First-principles data

r2SCAN-L predicts that tetragonal Ta$_{4}$CuGa (I422, tetragonal) has a computed band gap E$_{g}$ of 0.00 eV. HSE06 predicts that monoclinic HfMoSn$_{2}$S$_{8}$ (C2/m, monoclinic) has a computed band gap E$_{g}$ of 0.00 eV. GW (G0W0@r2SCAN) gives Pb3Ge3S2Se2Te2 (Cm) (on the lattice of Sn3Ge3S2Se2Te2) a computed band gap E$_{g}$ of 0.64 eV. PBEsol gives Sn3Si6C (Imm2) (+3% biaxial strain in the (001) plane, other dimensions held) a computed band gap E$_{g}$ of 0.00 eV. HSE06 predicts that tetragonal TaVC$_{2}$ (P4/mmm, tetragonal) has a computed band gap E$_{g}$ of 0.00 eV. HSE06 predicts that rhombohedral Sr$_{2}$AuP (R3m, rhombohedral) has a computed band gap E$_{g}$ of 0.92 eV. HISS+SOC predicts that tetragonal MgZn$_{2}$O$_{3}$ (P$\bar{4}$m2, tetragonal) has a computed band gap E$_{g}$ of 3.87 eV. Experiment gives MgZn2O3 (alloy, P63mc) a band gap of 3.99 eV (film, optical transmission). TASK predicts that Sb2S2Se (R-3m) has a computed band gap E$_{g}$ of 1.21 eV. When Sb2S2Se (alloy, Pnma) is measured, the band gap is 1.42 eV (film, optical transmission).